Simulation summary

rigid-ion Morse (force field) predicts that scandium orthoaluminate [R32, rhombohedral] has a volume of 10.1 Å³ per atom. Experimentally, ScAlO3 (Pnma) has a volume of 9.30 Å³/atom (293 K, diffraction).

PET-MAD-S 1.6 (machine-learned potential) gives 3C-carborundum [F-43m, cubic] (biaxially strained by +1% in the (001) plane) a volume of 10.5 Å³ per atom. When unstrained SiC (F-43m) is measured, the volume is 10.35 Å³/atom (diffraction).

PET-OMAD-S (machine-learned potential) predicts that L12 NbRu3 [Pm-3m, cubic] (at 7.5 GPa) has a volume of 13.9 Å³ per atom.

DFT (PBEsol) gives CaMnSSe [Cm, monoclinic] (+0.8% [100] uniaxial strain) a volume of 20.6 Å³ per atom.